Simulation summary

Task: estimate the PBE result for Sc2In2AlN5 (space group Imm2) (+4.5% shear strain between [100] and [010]).
Answer: calculated direct gap Eg,dir 1.253 eV

Task: estimate the HSEsol result for triclinic Li₂H₆SeSO₁₀ (space group P1) (+0.8% (010) biaxial strain).
Answer: calculated direct gap Eg,dir 6.053 eV

Experiment gives BN (hexagonal (layered), P63/mmc) a smallest direct gap of 6.42 eV (film, 300 K, photocurrent excitation spectroscopy).
Q: What does WC give for w-boron nitride (space group P6₃mc) (+1% (10-10) biaxial strain)?
A: The calculated direct gap Eg,dir is 8.132 eV.

Task: estimate the PBE result for trigonal GaAl₂As₃ (space group P3m1).
Answer: calculated direct gap Eg,dir 1.093 eV

Task: estimate the r2SCAN+D3(BJ)-ATM result for Ba3ZrTi2O9 (space group Amm2) (-1% biaxial strain in the (001) plane).
Answer: calculated direct gap Eg,dir 2.638 eV

Q: What does HSE06@PBE give for tetragonal Cs₂SnCdI₆ (space group P4/m) ((100)-plane biaxial strain: +1.5%, cell clamped out of plane)?
A: The calculated direct gap Eg,dir is 2.107 eV.

Q: What does HSE06 give for stannite-type silver zinc tin sulfide?
A: The calculated direct gap Eg,dir is 1.206 eV.

Q: What does HSEsol give for rhombohedral ScGa₂AlO₆ (space group R3)?
A: The calculated direct gap Eg,dir is 5.435 eV.

As measured, BiTaO4 (P-1) has a band gap of 2.77 eV (powder, UV-visible diffuse reflectance).
Task: estimate the HSE06 result for tetragonal BiTaO₄ (bismuth tantalate) (space group P-4m2).
Answer: calculated direct gap Eg,dir 2.453 eV

Task: estimate the HSE06@PBE result for trigonal ordered Ga₀.₅Al₀.₅N (space group P3m1) (+1% uniaxial strain parallel to [1-100]).
Answer: calculated direct gap Eg,dir 4.150 eV

Q: What does r2SCAN give for monoclinic ordered Sn₀.₅Si₀.₅ (space group P2₁)?
A: The calculated direct gap Eg,dir is 0.506 eV.

Task: estimate the HSE06@PBE result for monoclinic ordered Sn₀.₂₅Ge₀.₇₅O₂ (space group C2/m) (uniaxial strain ∥ [001]: +1%, transverse dimensions constant).
Answer: calculated direct gap Eg,dir 3.291 eV

Measurements on unstrained AlAs (zincblende, F-43m) find a smallest direct gap of 3.0 eV.
Q: What does PBE give for zinc-blende AlAs (space group F-43m) (+0.5% biaxial strain in the (001) plane)?
A: The calculated direct gap Eg,dir is 1.693 eV.

In experiments on La2O3 (C-form, Ia-3), the optical gap is 5.6 eV (film, onset of strong absorption, UV absorption edge).
Task: estimate the r2SCAN result for cubic lanthanum oxide (space group Ia-3).
Answer: calculated direct gap Eg,dir 4.060 eV

Task: estimate the r2SCAN result for marcasite-type osmium diphosphide (+2% uniaxial strain parallel to [100]).
Answer: calculated direct gap Eg,dir 1.233 eV

Task: estimate the GW (G0W0@PBE) result for Li2RhScO4 (space group P-3m1) (on the lattice of Li2RhAlO4).
Answer: calculated direct gap Eg,dir 2.571 eV

Task: estimate the PBE+D3(BJ) result for rhombohedral CdPtF₆ (space group R-3m).
Answer: calculated direct gap Eg,dir 2.386 eV

Task: estimate the HSE06@PBE result for a sheet of TlGaSe₂ (thallium gallium diselenide).
Answer: calculated direct gap Eg,dir 1.556 eV

Q: What does PBE0 give for orthorhombic ordered PbZr₀.₅Ti₀.₅O₃ (space group Amm2)?
A: The calculated direct gap Eg,dir is 4.009 eV.

Q: What does HSE06@PBE give for rhombohedral ordered Mg₀.₅Zn₀.₅HfO₃ (space group R3)?
A: The calculated direct gap Eg,dir is 6.408 eV.

Q: What does PBE give for trigonal PbMgSSe (space group P3m1) (2 GPa)?
A: The calculated direct gap Eg,dir is 1.138 eV.

Task: estimate the HSE06@PBE result for trigonal Zn₆SeTe₅ (space group P3m1).
Answer: calculated direct gap Eg,dir 1.548 eV

Task: estimate the GFN1-xTB (tight binding) result for 2H-Si₀.₅Ge₀.₅ (-1.6% (0001) biaxial strain).
Answer: calculated direct gap Eg,dir 1.365 eV

Task: estimate the PBE0@PBE result for tetragonal Ga₂AlP₂As (space group I-4m2).
Answer: calculated direct gap Eg,dir 2.843 eV